Simulation summary

Task: estimate the r²SCAN result for Mg2VO4 (I4_1/amd).
Answer: mean atomic volume 10.3 A^3/atom

Q: What does r²SCAN give for A-type holmium oxide?
A: The mean atomic volume is 13.2 A^3/atom.
Measurements on Ho2O3 (Ia-3) find a volume of 14.91 Å³/atom (diffraction).

Q: What does r2SCAN+rVV10 give for anti-Ruddlesden-Popper Sr4P2O (I4/mmm)?
A: The mean atomic volume is 26.1 A^3/atom.

Task: estimate the r²SCAN result for CaCu5-type YFe5 (P6/mmm).
Answer: mean atomic volume 14.9 A^3/atom
Experimentally, it has a volume of 13.90 Å³/atom (diffraction).

Task: estimate the r2SCAN+rVV10 result for HgGa4Sb4Te (Imm2).
Answer: mean atomic volume 29.6 A^3/atom

Task: estimate the r²SCAN result for Pr2CdSi2 (P4/mbm).
Answer: mean atomic volume 24.2 A^3/atom

Task: estimate the r²SCAN result for GaAlTe3 (Cc).
Answer: mean atomic volume 32.3 A^3/atom

Q: What does HSE06 give for jimboite (manganese orthoborate)?
A: The mean atomic volume is 10.4 A^3/atom.
As measured, it has a volume of 10.44 Å³/atom (diffraction).

Q: What does r²SCAN give for Sr8Fe3N8 (C2/m)?
A: The mean atomic volume is 18.8 A^3/atom.
As measured, Sr8Fe3N8 (C2/m) has a volume of 18.96 Å³/atom (295 K, diffraction).

Task: estimate the r2SCAN+U result for Ba5Co4MnO14 (P21).
Answer: mean atomic volume 13.8 A^3/atom

Task: estimate the r²SCAN result for Mn4N3 (P4/mmm).
Answer: mean atomic volume 10.1 A^3/atom

Q: What does r2SCAN+rVV10 give for Hf2ZrN4 (Cmcm)?
A: The mean atomic volume is 11.9 A^3/atom.

Task: estimate the r2SCAN+rVV10 result for Mn7GeN2 (P4/mmm).
Answer: mean atomic volume 12.5 A^3/atom

Task: estimate the r²SCAN result for Li4Pd3Ga (Immm).
Answer: mean atomic volume 13.8 A^3/atom

Q: What does r²SCAN give for NiGe53 (F-43m)?
A: The mean atomic volume is 22.7 A^3/atom.

Task: estimate the r²SCAN result for BaRh3Ga2 (P6/mmm).
Answer: mean atomic volume 18.3 A^3/atom

Q: What does r2SCAN+U give for Li5Fe7O12 (C2)?
A: The mean atomic volume is 9.1 A^3/atom.

Q: What does r2SCANh give for ZrVO4 (P2/c)?
A: The mean atomic volume is 10.3 A^3/atom.

Task: estimate the r²SCAN result for RhIrO4 (Cmmm).
Answer: mean atomic volume 10.5 A^3/atom

Q: What does r²SCAN give for Ca3Ga2Si3O12 garnet?
A: The mean atomic volume is 10.8 A^3/atom.
Measurements on it find a volume of 10.85 Å³/atom (diffraction).

Task: estimate the r²SCAN result for HoNiAl (P-62m).
Answer: mean atomic volume 17.6 A^3/atom

Task: estimate the r²SCAN result for Ti8Pd24C (I4/mmm) (spin-unpolarized).
Answer: mean atomic volume 14.6 A^3/atom

Q: What does r²SCAN give for Nd2MgZrO6 (P2_1/c)?
A: The mean atomic volume is 12.9 A^3/atom.

Q: What does GGA-PBEsol give for Zr6N5 (C2/m)?
A: The mean atomic volume is 12.9 A^3/atom.

Task: estimate the r2SCAN+rVV10 result for Sr3Te4 (C2/m).
Answer: mean atomic volume 38.0 A^3/atom

Task: estimate the r2SCAN+rVV10 result for Ba2ZnSe3 (Pnma).
Answer: mean atomic volume 29.6 A^3/atom

Task: estimate the r²SCAN result for La4H (P-43m) (spin-unpolarized).
Answer: mean atomic volume 32.3 A^3/atom

Q: What does r2SCANh give for Y17Bi6AlO36 (P1)?
A: The mean atomic volume is 15.2 A^3/atom.

Task: estimate the r²SCAN result for L12 TaCo3.
Answer: mean atomic volume 11.8 A^3/atom
In the lab, TaCo3 (Pm-3m) shows a volume of 12.36 Å³/atom (diffraction).

Q: What does r²SCAN give for Al32SbN31 (P-43m)?
A: The mean atomic volume is 10.8 A^3/atom.

Q: What does r²SCAN give for ordered Hg0.2Cd0.8Te (R3m)?
A: The mean atomic volume is 35.2 A^3/atom.

Q: What does r²SCAN give for monoclinic scandium oxide?
A: The mean atomic volume is 11.1 A^3/atom.
In the lab, Sc2O3 (Ia-3) shows a volume of 11.89 Å³/atom (296 K, diffraction).